Simulation summary

In the lab, Ba6In5N (R-3c) shows a = 8.234, c = 44.12 Å (293 K, diffraction). At the DFT (PBE) level, Ba6In5N (R-3c) shows a lattice parameter a of 8.280 Å, a cell parameter along the c axis of 44.67 Å, a mass per unit volume of 5.305 g/cm3, a mean distance to the closest neighbouring atom of 2.922 Å, a shortest bond length from N to its first coordination sphere of 2.789 Å and a longest center-to-vertex distance in the N coordination polyhedron of 2.789 Å.
According to DFT (PBEsol), Cs3V2CrF12 (Amm2) has a ΔEf of -2.9 eV/atom.
At the DFT (PBE) level, ordered Mg0.25Zn0.75O (P3m1) shows a lattice parameter a of 3.293 Å, a cell parameter along the c axis of 10.52 Å, a mass per unit volume of 4.782 g/cm3, a mean distance to the closest neighbouring atom of 1.999 Å, a shortest bond length from O to its first coordination sphere of 1.985 Å and a longest center-to-vertex distance in the O coordination polyhedron of 2.017 Å.
According to DFT (PBE), Li2MgSb (P4/mmm) (same cell size and shape as Li2MgBi) has a density of electronic states g(E) within roughly 0.2 eV on either side of the Fermi level of 0.232 states/eV per atom, an average Fermi velocity of 8.010 10⁵ m/s, a Hill shear modulus of 24.37 GPa, a VRH Young's modulus of 55.53 GPa, an elastic constant C11 of 72.27 GPa and an elastic constant C12 of 2.53 GPa.
According to DFT (PBE), BaHfH6 (R-3m) (at 6 GPa) has a calculated bandgap energy of 0.0 eV.
At the PET-OMat-S (machine-learned potential) level, brownmillerite barium indium oxide (+2% strain along [100], no Poisson relaxation) shows an E_strained − E_unstrained of 2.847 meV per atom and an applied uniaxial stress (σ > 0 for tension) of 2.515 GPa.
Measurements on HfSiO4 (I41/amd) find a formation enthalpy of -2050 kJ/mol, or -3.542 eV/atom (powder, 298 K, drop solution calorimetry). At the vdW-DF-cx level, HfSiO4 (P2) (remark: doubtful: it includes the strain energy of another functional's geometry) shows a ΔEf of -3.0 eV/atom.
At the MACE-MPA-0 (machine-learned potential) level, NiV2 (Fm-3m) shows a V/N of 15 Å^3/atom.
At the DFT (PBEsol) level, ordered Zr0.5Hf0.5O2 (P4/mmm) (same cell size and shape as ZrTiO4) shows a mh* (harmonic average over directions) of 0.699 m_e.
According to DFT (r2SCAN), BaTiGe (P4/nmm) has a density of electronic states g(E) within roughly 0.2 eV on either side of the Fermi level of 1.208 states/eV per atom.
According to PET-OMAD-S (machine-learned potential), TaTiSi4 (Amm2) has a ΔEf of -0.5 eV/atom.
According to DFT (LDA), iodic anhydride (P21/c) (biaxially strained by +3% in the (010) plane) has a calculated minimum vertical band gap of 2.836 eV.